Simulation summary

Q: What does r²SCAN+rVV10 give for WNbS4 (Cm, monoclinic)?
A: The N(E) within ~0.2 eV of E_F is 0.416 states/eV per atom.

Task: estimate the DFT-PBE result for Mo2SSe3 (P-3m1) (P-3m1 order with 5% unlike pairs) (remark: doubtful: it includes the strain energy of another functional's geometry).
Answer: ΔE vs. P3m1 order 0.870 meV per atom

Task: estimate the AM05 result for FePd (Pm-3m) (remark: not the ground state; without LO-TO splitting).
Answer: highest Γ-point phonon frequency 186 cm⁻¹

Task: estimate the PET-MAD-S 1.6 (machine-learned potential) result for SnSi5C3Ge3 (P3m1, trigonal).
Answer: B_0 110 GPa

Q: What does DFT-PBE give for Mn5B2Si (I4/mcm, tetragonal)?
A: The magnetization M is 0.96 μ_B/atom.
Measurements on it find a saturation moment per atom of 0.7662 μB (polycrystal, 5 K, SQUID magnetometry).

Q: What does hybrid DFT (HSE06) give for ordered In0.5Al0.5Sb (P3m1, trigonal) (+1% biaxial strain in the (0001) plane)?
A: The calculated band gap is 0.96 eV.

Q: What does MACE-MPA-0 (machine-learned potential) give for Ti3NbCo8 (R3m)?
A: The atomic volume is 12.6 Å³/atom.

Q: What does SCAN give for AlScO3 (R3c, rhombohedral)?
A: The calculated lowest direct bandgap is 5.400 eV.

Task: estimate the DFT (r2SCAN) result for WSTe (Pm, monoclinic) (-3% uniaxial strain along [010], other dimensions held).
Answer: calculated band gap 0.00 eV

Q: What does hybrid DFT (HSE06) give for LiInPCl (R3m) (at 8 GPa)?
A: The calculated band gap is 1.06 eV.

Q: What does PBE+D3(BJ) give for wurtzite BN (+3% uniaxial strain along [0001], other dimensions held)?
A: The calculated lowest direct bandgap is 7.487 eV.
When BN (hexagonal layered, P63/mmc) is measured, the smallest direct gap is 6.36 eV (film, 300 K, photocurrent excitation spectroscopy).

Task: estimate the DFT (LDA) result for Cu3AgO2 (Cmce, orthorhombic).
Answer: orientationally averaged effective hole mass (harmonic average) 0.306 m₀

Task: estimate the revTPSS result for CaCu5-type Cu5Y (-1% biaxial strain in the (0001) plane) (remark: doubtful: the average over energy may be far from the value at the Fermi level itself, and can even change the other way).
Answer: N(E) within ~0.2 eV of E_F 0.544 states/eV per atom

Task: estimate the DFT-PBE result for Ta5HfC6 (P-3m1, trigonal).
Answer: N(E) within ~0.4 eV of E_F 0.291 states/eV per atom

Task: estimate the MACE-MPA-0 (machine-learned potential) result for GeSiCSn (Pmn21, orthorhombic) (-1% uniaxial strain along [001]).
Answer: atomic volume 18.7 Å³/atom

Q: What does vdW-DF-cx give for SnO2 (I4/m, tetragonal) (remark: doubtful)?
A: The orientationally averaged effective hole mass (harmonic average) is 7.725 m₀.

Q: What does DFT (LDA) give for Sb (Im-3m, cubic)?
A: The B_0 is 69 GPa.
When Sb (R-3m) is measured, the bulk modulus is 38.3 GPa (measurement temperature between 1 and 300 K).

Task: estimate the PBE+U result for HfNiInF7 (Cmcm, orthorhombic).
Answer: atomic volume 14.8 Å³/atom

Q: What does PBE+D4 give for a nanosheet of GaSe?
A: The E_f is -0.48 eV/atom.

Task: estimate the PBE0 result for cubic BaTiO3 (Pm-3m).
Answer: calculated band gap 3.87 eV
Measurements on it find a band gap of 3.41 eV (thermal gap from high-temperature equilibrium conductivity (above 600 C), conductivity minimum vs PO2).

Q: What does DFT-PBEsol give for ordered Cd0.5Hg0.5Se (R3m, rhombohedral) (-1% biaxial strain in the (0001) plane)?
A: The strain energy per atom is 1.638 meV per atom and the average in-plane stress (tensile positive) is -0.859 GPa.

Q: What does DFT-PBEsol give for rock-salt PbSe?
A: The B_0 is 54 GPa.
In the lab, it shows a bulk modulus of 48.5 GPa.

Task: estimate the rigid-ion Morse (force field) result for ordered Sn0.5Si0.5O2 (Cmmm, orthorhombic) (+3.6% shear strain between [100] and [001]).
Answer: lowest optical-branch frequency at the BZ center (negative for an imaginary mode) -219.5 cm⁻¹

Q: What does DFT (r2SCAN) give for CuAl (Pm-3m)?
A: The atomic volume is 12.9 Å³/atom.
Measurements on CuAl (C2/m) find a volume of 14.03 Å³/atom (diffraction).